Simulation summary

Calculations on the inverse spinel NiGa2O4(001) surface (space group Imma, no. 74) with r²SCAN+U (remark: may be polar) yield a surface energy of 1.91 J/m².
With hybrid DFT (HSE06), we obtain for AuIn5Te8 (space group P-42m, no. 111) a computed band gap of 0.93 eV. In experiments on AuIn5Te8 (alloy, P-42c), the band gap is 0.77 eV (UV-vis absorption).